Crystal; Symmetry; Functional; Remark; Heat of formation [eV/atom]; lab value
ZrAgZn; P-6m2; DFT (r2SCAN); -; -0.18; -
CaLaS2F; P4/nmm; PET-MAD-S 1.6 (machine-learned potential); -; -2.93; -
Mg2ZnSSe2; P3m1; DFT (LDA); doubtful: it includes the strain energy of another functional's geometry; -1.10; -
CuAg2SnSe4; I-4; DFT (r2SCAN); -; -0.27; -
Tl4InBr3I2; C2/m; PET-MAD-S 1.6 (machine-learned potential); -; -0.94; -
Mg2LiCuV2O8; Amm2; RPA@r²SCAN; -; -2.42; -
ordered PbS0.2Te0.8; C2/m; rSCAN; -; -0.52; -
KAgPo; P4/nmm; SOGGA; -; -0.42; -
NiLi7; Fm-3m; DFT (PBEsol); -; 0.10; -
delta-caesium lead iodide; Pnma; AM05; doubtful: it includes the strain energy of another functional's geometry; -1.10; formation enthalpy -538.9 kJ/mol, or -1.117 eV/atom (solution calorimetry in DMSO)
HfTiSe2Te2; P3m1; OFR2; doubtful: it includes the strain energy of another functional's geometry; -1.08; -
NaHf2N3; P-3m1; DFT (r2SCAN); -; -1.76; -